Simulation summary

crystal; symmetry; case; theory; remark; atomic volume [Å³/atom]; experiment
trigonal NbS8Se2Sn4; #156; -; r2SCAN+rVV10; -; 22.9; -
hexagonal titanium ditelluride (TiTe2); #194; -; DFT-LDA; -; 25.3; TiTe2 (P-3m1): volume 26.76 Å³/atom (diffraction)
orthorhombic ordered In0.5Ga0.25Al0.25N; #38; -; GFN1-xTB (tight binding); -; 14.7; -
cubic Np3Te4; #220; -; GGA-PBEsol; -; 27.2; volume 29.71 Å³/atom (diffraction)
triclinic ordered NaTlAs0.75P0.25; #1; -; GGA-PBEsol; -; 27.5; -
HfAlGe; Cmcm; -0.75% biaxial strain in the (001) plane; GGA-PBEsol; -; 17.4; -
orthorhombic ordered Zr2AuZn0.75Hg0.25; #71; -; r2SCAN meta-GGA; -; 19.3; -
alpha-NiS; P63/mmc; -0.75% biaxial strain in the (0001) plane; GGA-PBEsol; -; 12.6; unstrained NiS (P63/mmc): volume 13.60 Å³/atom (diffraction)
tetragonal ordered Ir3Sn0.5Ge0.5; #125; -; SevenNet-l3i5 (machine-learned potential); -; 15.3; -
Co4N; Pm-3m; at 12 GPa; WC; -; 9.6; -
tetragonal Al5CoCu2Ni2; #99; -; HSE06 hybrid DFT; -; 12.3; -
monoclinic AsNb2Ni; #11; -; HSE06 hybrid DFT; -; 15.1; -
monoclinic ordered K0.5Rb2.5AgBr2; #12; ε_[100] = -2.25%, uniaxial; MACE-MPA-0 (machine-learned potential); -; 43.2; -
Co8Ag; I4/mmm; -; PET-OMat-S (machine-learned potential); -; 11.8; -
rhombohedral ordered Mg0.5Hg0.25Zn0.25Te; #160; -; r2SCAN meta-GGA; -; 32.8; -
rhombohedral Bi2S4Sc; #166; -; r2SCAN+rVV10; -; 23.6; -
InAlSe2; I-42d; at 1 GPa; PET-OMAD-S (machine-learned potential); -; 25.6; -
Ga2Al2PAs3; P3m1; +2% uniaxial strain along [0001]; GGA-PBEsol; -; 22.4; -
monoclinic PtS2Se2Ta; #8; -; r2SCAN+D3(BJ); -; 20.7; -
Cr3Sn; Pm-3n; -; PET-OMat-S (machine-learned potential); -; 13.6; -
monoclinic Pb3Te7Zn4; #8; -; GGA-PBEsol; -; 34.0; -
MgCd2Zn2O5; P1; -; GGA-PBEsol; doubtful: it relaxed to a cell whose proportions differ from the given one's by over 8%; 13.4; -
trigonal Pb6SSe4Te; #156; +2.4% equibiaxial strain in (0001); HSE06 hybrid DFT; -; 30.4; -
monoclinic Ag2AuIn4; #12; -; HSE06 hybrid DFT; -; 22.7; -
hexagonal calcium fluoride (CaF2); #194; at 12 gigapascals; SevenNet-0 (machine-learned potential); -; 10.9; CaF2 (Fm-3m) at ambient pressure: volume 13.50 Å³/atom (100 K, diffraction)
triclinic C20H28O4; #2; -; rVV10; doubtful: the cell isn't fully relaxed; 8.1; -
tetragonal NbPt6Zn; #123; -; GGA-PBEsol; -; 14.9; -
monoclinic Ba6SSe4; #12; -1% equibiaxial strain in (100); GGA-PBEsol; -; 37.2; -
rhombohedral Al2Ga2N3P; #160; +0.5% equibiaxial strain in (0001); GGA-PBEsol; -; 12.9; -
tetragonal GeNiZr4; #124; at 6 gigapascals; SevenNet-l3i5 (machine-learned potential); -; 18.7; -
tetragonal In3P2Sb; #139; -; MACE-MPA-0 (machine-learned potential); -; 23.7; -
cubic F6HgNa2; #225; -; DFT-LDA; -; 13.1; -